Simulation summary

crystal	symmetry	observed	theory	volume [Å³ per atom]
Zr2VPt	P4/mmm	-	r²SCAN	18.6
NaCaPuF6	P3, #143	-	r²SCAN+U	13.0
La6CoI10	P-1, #2	-	r²SCAN+rVV10	41.0
Cs4RbCuO2Se	P4/mmm, #123	-	r²SCAN+rVV10	34.2
La2AgAl7	P-4m2	-	r²SCAN	21.1
Sr9Sn3N2	P-3m1, #164	-	r²SCAN	31.3
Gd2H2ICl3	P3m1, #156	-	r²SCAN+rVV10	21.7
Gd3CBr5	P-1	-	r²SCAN+rVV10	28.2
La3ScTe4	Cmmm, #65	-	r²SCAN+rVV10	31.6
NaEuMo2O8	I-4	-	r²SCAN	13.0
rubidium manganese tribromide	P63/mmc, #194	volume = 31.55 Å³/atom (diffraction)	r²SCAN+U+rVV10	30.6
Ba3Ga2SnGe	Imm2	-	r²SCAN	33.2